DFT results

Calculations on the (001) surface of Ta3Ga2N (space group P4132) (3.5 Å film) with PBEsol yield an average DOS within approximately ±0.2 eV of the Fermi level of 0.714 states/eV per atom.
With HSE06, we obtain for the (001) facet of Au₆Ag₅In (space group Immm) (12.2 Å thin film) (remark: doubtful) an average DOS within approximately ±0.2 eV of the Fermi level of 0.275 states/eV per atom.
Calculations on the (110) facet of Mg₃Sc₄Ru (space group P4/mmm) (4.5 Å thin film) with BEEF-vdW yield an average DOS within approximately ±0.2 eV of the Fermi level of 0.985 states/eV per atom.
Calculations on the (112̄0) facet of LuPtP (space group P6̄m2) (10.1 Å thin film) with LDA yield an average DOS within approximately ±0.2 eV of the Fermi level of 0.342 states/eV per atom.
Calculations on L12 MnPt₃ (space group Pm3̄m) with HSE06 yield an average DOS within approximately ±0.2 eV of the Fermi level of 0.514 states/eV per atom, a spin polarization ratio near the Fermi energy of 25.93 % and a max. atomic spin moment ms of 4.307 μB. Experiment gives it an ordered moment of 3.6 μB (for Mn, 77 K, neutron diffraction with magnetization).
With PBEsol, we obtain for the (100) facet of Fe₂Pd₈Al (space group C2/m) (19.8 Å thin film) an average DOS within approximately ±0.2 eV of the Fermi level of 0.672 states/eV per atom, a spin polarization ratio near the Fermi energy of -49.14 % and a max. atomic spin moment ms of 3.345 μB.
With PBEsol, we obtain for a (0001)-oriented slab of Fe₂Co₂Ge (around 12 Å in thickness, indices relative to the ordered structure's axes, outermost Fe exchanged for Ru) an average DOS within approximately ±0.2 eV of the Fermi level of 0.895 states/eV per atom, a spin polarization ratio near the Fermi energy of -38.77 % and a max. atomic spin moment ms of 2.440 μB.
Calculations on the (110) facet of Hf₄MoPd (space group P4/mmm) (7.0 Å thin film) with r²SCAN yield an average DOS within approximately ±0.2 eV of the Fermi level of 0.981 states/eV per atom.